DFT results

compound	symmetry	theory	volume [Å³ per atom]	observed
GaN	-	rSCAN	11.7	volume 11.52 Å³/atom (diffraction)
Zr3SrBa2O9	Cmmm, No. 65	SevenNet-0 (machine-learned potential)	15.2	-
Zn2Cd5S7	R3m, No. 160	Stillinger-Weber (force field)	23.2	-
In3N2As	P3m1	PBEsol	19.6	-